Simulation summary

We ran GGA-PBEsol on WC-type HfS in P-6m2 and found that its volume is 16.6 Å³/atom. We ran GGA-PBEsol on chalcopyrite CdSiP₂ (pressurized to 0.5 GPa) (remark: without LO-TO splitting) and found that its highest zone-center phonon is 481 cm-1. When triclinic RbGaF₃ in P-1 is calculated with PET-MAD-S 1.6 (machine-learned potential), the volume is 19.0 Å³/atom. We ran HSE on trigonal Pd₂In₃ in P-3m1 (+1% strain applied along the [11-20] axis) and found that its lowest optical phonon at the zone centre (negative if imaginary) is 87.17 cm⁻¹. We ran r²SCAN on monoclinic PbHg₂MgTe₂S₂ in C2 and found that its shear modulus (Hill average) is 8.61 GPa, its Young's modulus (Hill average) is 23.88 GPa, its highest zone-centre vibration of the computed cell is 330.3 cm⁻¹, its Poisson's ratio (Hill average) is 0.386, its longitudinal speed of sound in a polycrystal is 2.717 km/s and its transverse speed of sound in a polycrystal is 1.170 km/s. We ran HSE on trigonal RbBaSbCl₆ in P312 and found that its volume is 38.4 Å³/atom. We ran r²SCAN on trigonal BaSi₂ in P-3m1 (pressurized to 1 GPa) and found that its lattice constant a is 4.035 Å, its lattice constant c is 5.331 Å, its density is 4.275 g/cm³, its mean distance to the nearest neighbour is 2.714 Å, its shortest distance from Ba to its first shell of neighbours is 3.296 Å and its longest distance from Ba to its first shell of neighbours is 3.296 Å. As measured, BaSi2 (P-3m1) at ambient pressure has a = 4.065, c = 5.347 Å (polycrystal, powder XRD). As measured, BaSi2 (high-pressure form, EuGe2 type, P-3m1) has a density of 4.26 g/cm³. We ran HSE06+D3 on rhombohedral H₆O₂ICl in R3m (biaxial ε∥ = -3%, (0001) plane) and found that its volume is 14.3 Å³/atom. We ran SevenNet-0 (machine-learned potential) on monoclinic Na₂Ga₂SSe₃ in C2 (remark: without LO-TO splitting) and found that its highest zone-center phonon is 311 cm-1. When RbBaHgBi in F-43m (on the lattice of KBaHgBi) is calculated with HSEsol, the calculated smallest direct gap is 1.365 eV. We ran r2SCAN+rVV10 on rhombohedral Hf₂VMo₂ in R-3m (+3.6% strain applied along the [11-20] axis) and found that its density of states within about 0.2 eV of the Fermi level is 1.016 states/eV per atom. When monoclinic Sr₂SiGeO₆ in P2₁ is calculated with GGA-PBEsol, the volume is 14.4 Å³/atom. When rhombohedral HgIn₄P₄Se in R3m is calculated with MACE-MPA-0 (machine-learned potential), the lowest optical phonon at the zone centre (negative if imaginary) is 21.62 cm⁻¹. When CuSiP2 in P-4m2 is calculated with GGA-PBEsol, the elastic Debye temperature is 430.9 K. We ran GGA-PBEsol on monoclinic CaCuF₄ in P2₁/c and found that its formation energy is -2.68 eV/atom. We ran PET-OMat-S (machine-learned potential) on Ca4BiTe2Br in I4/mmm and found that its highest zone-centre vibration of the computed cell is 172.3 cm⁻¹. When orthorhombic KAuO₂ in Cmcm is calculated with HSE, the calculated smallest direct gap is 3.729 eV. When fluorite-type PtAl2 in Fm-3m (+2.4% uniaxial strain along [111], other dimensions held) is calculated with rev-vdW-DF2, the calculated band gap is 0.00 eV. Experimentally, unstrained PtAl2 (Fm-3m) has a band gap of 0 eV (a metal, no gap). We ran HSE on rhombohedral CaPdAuZn in R3m and found that its formation energy is -0.64 eV/atom. We ran GGA-PBEsol on tetragonal Ti₃Zn₂Ga in P4/mmm and found that its resistivity at 300 K is 24.3 μΩ cm. When rhombohedral MnSc₂O in R3m is calculated with HSE (remark: without LO-TO splitting), the highest zone-center phonon is 361 cm-1. We ran GGA-PBEsol on monoclinic MgCdZn₂Se₃S in Cm and found that its electron effective mass is 0.13 m_e. We ran PBEsol+D3 on tetragonal AgGaSe₂ in P4₂/m and found that its volume is 27.8 Å³/atom. When AgGaSe2 (I-42d) is measured, the volume is 24.26 Å³/atom (diffraction). When cubic MgZrIrGa in F-43m is calculated with PET-OMat-S (machine-learned potential), the shear modulus (Hill average) is 47.76 GPa, the Young's modulus (Hill average) is 128.3 GPa, the elastic constant C11 is 160.4 GPa, the elastic constant C12 is 125.0 GPa, the elastic constant C44 is 90.34 GPa and the Poisson's ratio (Hill average) is 0.344. We ran DFT-LDA on cubic Ca₆HfO₈ in Fm-3m (remark: doubtful: it includes the strain energy of another functional's geometry) and found that its formation energy is -3.43 eV/atom. We ran GAM on monoclinic Hg₃SSe₂ in Cc and found that its formation energy is -0.03 eV/atom. When NaLaTe2 in R3m is calculated with r²SCAN, the density is 4.818 g/cm³, the mean distance to the nearest neighbour is 3.255 Å, the lattice constant a is 4.590 Å, the lattice constant c is 23.64 Å and the mean distance from the Na site to its 6 nearest neighbours is 3.373 Å. We ran r²SCAN on Cs2H4AsP in Imm2 and found that its volume is 23.3 Å³/atom. When In7Sn2 in P-31m (+1.6% biaxial strain in the (11-20) plane, other dimensions held) is calculated with PET-OMat-S (machine-learned potential), the energy relative to the unstrained cell is 3.354 meV/atom and the mean in-plane stress, positive in tension is 1.149 GPa. When tetragonal YAg₂Si₂ in I4/mmm is calculated with HISS, the elastic constant C33 is 182.4 GPa, the elastic constant C44 is 76.05 GPa, the Poisson's ratio (Hill average) is 0.258, the longitudinal speed of sound in a polycrystal is 5.324 km/s, the transverse speed of sound in a polycrystal is 3.039 km/s and the elastic Debye temperature is 381.3 K. We ran r²SCAN on trigonal Ag₃O in P-31m and found that its lattice constant a is 5.324 Å, its lattice constant c is 4.969 Å, its density is 9.247 g/cm³, its mean distance to the nearest neighbour is 2.302 Å and its mean distance from Ag to its 2 nearest neighbours is 2.302 Å. Experimentally, it has a = 5.32, c = 4.95 Å. When tetragonal NbFePt₂ in P4/mmm is calculated with HSE, the volume is 15.2 Å³/atom.